| Compound | Space group | Case | Functional | Remark | Top optical phonon [cm⁻¹] | lab value |
|---|---|---|---|---|---|---|
| Cs4Cu4Te3Se | Cm | -1.5% uniaxial strain along [100] | GGA-PBEsol | without LO-TO splitting | 311 | - |
| TiNiP | P-6m2 | - | GGA-PBEsol | without LO-TO splitting | 471 | - |
| RaPbSO6 | P312, No. 149 | - | r²SCAN | without LO-TO splitting | 705 | - |
| Ti2TaNbCu8 | C2/m, No. 12 | biaxially strained by -2% in the (010) plane | GGA-PBEsol | without LO-TO splitting | 309 | - |
| NiCo3 | Pm-3m | on the lattice of MoCo3 | GGA-PBEsol | without LO-TO splitting | 214 | - |
| CdHOBr | P6_3mc, No. 186 | (0001) biaxial strain, ε∥ = +4.5%, ε⊥ = 0 | GGA-PBEsol | without LO-TO splitting | 3563 | - |
| Li2ZnSiTe4 | I-42m | - | r²SCAN | without LO-TO splitting | 380 | - |
| NaAgHgGeSSe3 | P1, No. 1 | (010) biaxial strain, ε∥ = +2%, ε⊥ = 0 | HSE | without LO-TO splitting | 354 | - |
| BaSrPBr | R3m, No. 160 | - | vdW-DF | without LO-TO splitting | 234 | - |
| TlPbTeCl | R3m, No. 160 | - | GGA-PBEsol | without LO-TO splitting | 128 | - |
| β-magnesium silicide | - | under 3 GPa | r²SCAN | without LO-TO splitting | 311 | Mg2Si (Fm-3m) at ambient pressure: highest zone-centre phonon 266.9 cm⁻¹ (300 K, infrared-active TO mode) |
| Ti6Ga2O | Fm-3m, No. 225 | - | GGA-PBEsol | without LO-TO splitting | 517 | - |
| Ta5In3 | Cmmm, No. 65 | - | PET-OMat-S (machine-learned potential) | without LO-TO splitting | 185 | - |
| ordered Sn0.125Ge0.125Si0.75 | P-42m, No. 111 | biaxially strained by -1.2% in the (001) plane | GFN1-xTB (tight binding) | without LO-TO splitting | 454 | - |
| Lu2PdAg | P4/mmm, No. 123 | under uniaxial strain of +0.5% in the [110] direction | GGA-PBEsol | without LO-TO splitting | 128 | - |
| MgSc2Pd3 | P4/mmm, No. 123 | under 2.5 GPa | HSE | without LO-TO splitting | 288 | - |
| gallium antimonide | - | shear strain of +2.25% between the [110] and [001] directions | BLYP | without LO-TO splitting | 195 | GaSb (F-43m): highest zone-centre phonon 226 cm⁻¹ (by Raman scattering, on a bulk sample) |
| Ti2VSi3 | Amm2 | +0.8% biaxial strain in the (100) plane | PET-OMat-S (machine-learned potential) | without LO-TO splitting | 391 | - |
| tin(II) telluride | P6_3mc, No. 186 | - | r²SCAN+rVV10 | without LO-TO splitting | 173 | - |
| Ti2CuAl3 | Pm | - | EAM (force field) | doubtful: it relaxed to a cell whose proportions differ from the given one's by over 8%; without LO-TO splitting | 305 | - |
| MgLa2GeO6 | C2/m, No. 12 | - | r²SCAN | without LO-TO splitting | 725 | - |
| GaAl2P2As | P3m1, No. 156 | - | GGA-PBEsol | without LO-TO splitting | 432 | - |
| Rb2CaCd2Te4 | C2/m, No. 12 | - | r²SCAN | without LO-TO splitting | 193 | - |
| Al2In2BiAsSb2 | Fmm2, No. 42 | - | GGA-PBEsol | without LO-TO splitting | 319 | - |
| MnCo2Ge | Fm-3m | at 7.5 GPa | r²SCAN | without LO-TO splitting | 300 | - |
| silica | P2_1/c, No. 14 | - | GGA-PBEsol | without LO-TO splitting | 1190 | SiO2 (P42/mnm): highest zone-centre phonon 966.2 cm⁻¹ (Raman) |
| TaNbPd3 | Cmcm, No. 63 | fixed TaNbAu3 cell | r²SCAN | without LO-TO splitting | 192 | - |
| Al2BiSbTe4 | P2/m, No. 10 | fixed Al2BiAsTe4 cell | DFT-LDA | without LO-TO splitting | 244 | - |
| Mg3Hf2ZrPd6 | Immm | - | PET-OMAD-S (machine-learned potential) | without LO-TO splitting | 273 | - |
| indium phosphate | I4_1/amd, No. 141 | - | r²SCAN | without LO-TO splitting | 1055 | - |
| HfTiSi2S8 | I-4m2, No. 119 | - | r²SCAN+D3(BJ)-ATM | without LO-TO splitting | 611 | - |
| MgLaAgIn | F-43m, No. 216 | - | r²SCAN | without LO-TO splitting | 173 | - |